Formula & Space group & lab value & Theory & Equilibrium volume V_0 from ML force field relaxation only (no DFT relaxation) [Å^3/atom] & Formation energy from a machine-learning potential on its own relaxed structure without DFT relaxation [eV/atom] & MLIP energy above competing phases (MLIP-relaxed structure, no DFT relaxation) [meV/atom] \\
\hline
LiCu4Sb & F-43m & - & a learned potential, on a structure that the potential relaxed and DFT didn't & 13.94 & -0.136 & 50 \\
NaGe2 & P-3m1 & - & a learned potential, on a structure that the potential relaxed and DFT didn't & 24.41 & -0.017 & 89 \\
CaGeB2O6 & C2/c & - & a learned potential, on a structure that the potential relaxed and DFT didn't & 8.55 & -2.652 & 104 \\
Gd2IrTe & Cmcm & - & a learned potential, on a structure that the potential relaxed and DFT didn't & 25.30 & -1.172 & 23 \\
CaGeSiO5 & Pbam & - & a learned potential, on a structure that the potential relaxed and DFT didn't & 10.03 & -2.814 & 85 \\
LiZrPd & P4/nmm & - & a learned potential, on a structure that the potential relaxed and DFT didn't & 17.08 & -0.460 & -4 \\
Mg3Ga4Ge6N14 & P3 & - & a learned potential, on a structure that the potential relaxed and DFT didn't & 11.75 & -0.527 & 43 \\
Sc4Ir3Sn & P4/mmm & - & a learned potential, on a structure that the potential relaxed and DFT didn't & 17.65 & -0.901 & 99 \\
Ru4Ta3O14 & P42/mnm & - & a learned potential, on a structure that the potential relaxed and DFT didn't & 10.95 & -2.014 & 31 \\
HgTiO3 & R3c & - & a learned potential, on a structure that the potential relaxed and DFT didn't & 11.29 & -2.109 & 32 \\
Mo4OsSi10 & I4/m & - & a learned potential, on a structure that the potential relaxed and DFT didn't & 13.22 & -0.369 & 83 \\
Re12Zn5B & P31m & - & a learned potential, on a structure that the potential relaxed and DFT didn't & 14.39 & 0.101 & 163 \\
BeSi4O9 & C2 & - & a learned potential, on a structure that the potential relaxed and DFT didn't & 11.62 & -3.163 & 24 \\
Ni2B & Fm-3m & Ni2B (I4/mcm): volume 8.82 Å³/atom (diffraction); Ni2B (tetragonal, I4/mcm): formation enthalpy -63.8 kJ/mol (298 K) & a learned potential, on a structure that the potential relaxed and DFT didn't & 9.37 & -0.209 & 77 \\
Rh4AgIn5 & P4/m & - & a learned potential, on a structure that the potential relaxed and DFT didn't & 16.72 & -0.422 & 35 \\
CaB2C2 & Pbam & - & a learned potential, on a structure that the potential relaxed and DFT didn't & 10.82 & -0.330 & 85 \\
Ba4Pt4In & Immm & - & a learned potential, on a structure that the potential relaxed and DFT didn't & 28.55 & -0.653 & 71 \\
In24SiBi22Te & P4mm & - & a learned potential, on a structure that the potential relaxed and DFT didn't & 29.13 & 0.001 & 32 \\
CaMnCrO4 & P3 & - & a learned potential, on a structure that the potential relaxed and DFT didn't & 10.41 & -2.487 & 94 \\
Ir2Be2Zn & P4/mbm & - & a learned potential, on a structure that the potential relaxed and DFT didn't & 11.19 & -0.467 & 38 \\
MgPd2Ga2 & P4/mbm & - & a learned potential, on a structure that the potential relaxed and DFT didn't & 15.64 & -0.618 & 54 \\
Na2MgAl10O16F2 & P3m1 & - & a learned potential, on a structure that the potential relaxed and DFT didn't & 11.29 & -3.377 & 36 \\
Li2Cd2ZnSiS6 & Cm & - & a learned potential, on a structure that the potential relaxed and DFT didn't & 21.23 & -1.049 & 33 \\
YZrGe2 & Pmn21 & - & a learned potential, on a structure that the potential relaxed and DFT didn't & 20.27 & -0.890 & 27 \\